Calculated properties

Calculations on SrFe2P4O14 (space group P-1) with BLYP (remark: not the ground state) yield a calculated maximum bandgap in the neighbourhood of the Fermi energy of 0.586 eV and a calculated energy separation between the highest filled and lowest empty states of 0.586 eV.

Calculations on neutral V_O (site 4 of 6) in tetragonal Ba₂SrTi₃O₉ (space group No. 99) (30-atom host supercell) with AM05 yield a calculated maximum bandgap in the neighbourhood of the Fermi energy of 1.781 eV and a calculated energy separation between the highest filled and lowest empty states of 0.000 eV.

Calculations on Ge_B (next to 6 B) in rhombohedral boron subarsenide (B₆As) (space group No. 166) (1 in every 24 substituted) with PBE yield a calculated maximum bandgap in the neighbourhood of the Fermi energy of 1.800 eV and a calculated energy separation between the highest filled and lowest empty states of 0.000 eV. As measured, undoped B6As (R-3m) has a band gap of 3.47 eV.

With HSEsol, we obtain for a two-dimensional crystal of tin diselenide (SnSe₂) a calculated maximum bandgap in the neighbourhood of the Fermi energy of 1.400 eV and a calculated energy separation between the highest filled and lowest empty states of 1.400 eV.

Calculations on trigonal ordered Ga₀.₇₅Al₀.₂₅P (space group No. 156) with HSE06@PBE yield a calculated maximum bandgap in the neighbourhood of the Fermi energy of 2.261 eV and a calculated energy separation between the highest filled and lowest empty states of 2.261 eV.

With PBE+D3, we obtain for α-cristobalite germanium dioxide (space group No. 92) a calculated maximum bandgap in the neighbourhood of the Fermi energy of 3.122 eV and a calculated energy separation between the highest filled and lowest empty states of 3.122 eV. In the lab, GeO2 (rutile, P42/mnm) shows a band gap of 4.68 eV (10 K, optical absorption).

With r2SCAN, we obtain for monoclinic MgCd₄ZnTe₆ (space group No. 8) a calculated maximum bandgap in the neighbourhood of the Fermi energy of 1.343 eV and a calculated energy separation between the highest filled and lowest empty states of 1.343 eV.

Calculations on neutral V_Se (site 1 of 4) in hexagonal ordered W₀.₇₅Mo₀.₂₅Se₂ (space group No. 187) (36-atom host supercell) with PBE yield a calculated maximum bandgap in the neighbourhood of the Fermi energy of 0.723 eV and a calculated energy separation between the highest filled and lowest empty states of 0.723 eV.

Calculations on rhombohedral Sr₃As₂O₈ (space group No. 166) with PBE0+D4 yield a calculated maximum bandgap in the neighbourhood of the Fermi energy of 6.887 eV and a calculated energy separation between the highest filled and lowest empty states of 6.887 eV.

Calculations on Lu_Hf in CdI2-type hafnium diselenide (1 in every 9 substituted) with PBE+D3(BJ) yield a calculated maximum bandgap in the neighbourhood of the Fermi energy of 0.314 eV and a calculated energy separation between the highest filled and lowest empty states of 0.000 eV. In experiments on HfSe2 (P-3m1), the band gap is 1.13 eV (n-type).

With LDA, we obtain for neutral V_Ag (4-fold site) in orthorhombic LiAg₃O₂ (space group No. 72) (24-atom host supercell) a calculated maximum bandgap in the neighbourhood of the Fermi energy of 1.091 eV and a calculated energy separation between the highest filled and lowest empty states of 0.000 eV.

Calculations on neutral Oᵢ in polar orthorhombic zirconia (24-atom host supercell) with HSE06@PBE yield a calculated maximum bandgap in the neighbourhood of the Fermi energy of 5.516 eV and a calculated energy separation between the highest filled and lowest empty states of 5.516 eV. When undoped ZrO2 (phase not stated) is measured, the band gap is 5.8 eV (indirect).

Calculations on Zr_Ti in tetragonal zinc orthotitanate (1 in every 4 substituted) with HSE03 yield a calculated maximum bandgap in the neighbourhood of the Fermi energy of 3.932 eV and a calculated energy separation between the highest filled and lowest empty states of 3.932 eV. Measurements on undoped Zn2TiO4 (cubic inverse spinel, Fd-3m) find an optical gap of 3.56 eV (direct Tauc plot, phase assigned within multiphase powder, diffuse reflectance Tauc plot).

With LAK, we obtain for a neutral O interstitial in Mg3S2Se (space group I-4m2) (30-atom cell) a calculated maximum bandgap in the neighbourhood of the Fermi energy of 3.097 eV and a calculated energy separation between the highest filled and lowest empty states of 3.097 eV.

Calculations on Ba2ZrTiO6 (space group Pmm2) with HSE06 yield a calculated maximum bandgap in the neighbourhood of the Fermi energy of 3.952 eV and a calculated energy separation between the highest filled and lowest empty states of 3.952 eV. Experiment gives Ba2ZrTiO6 (alloy, Pm-3m) a band gap of 3.3 eV (diffuse reflectance).

With PBEsol, we obtain for In2Al3As5 (space group Cm) a calculated maximum bandgap in the neighbourhood of the Fermi energy of 0.667 eV and a calculated energy separation between the highest filled and lowest empty states of 0.667 eV.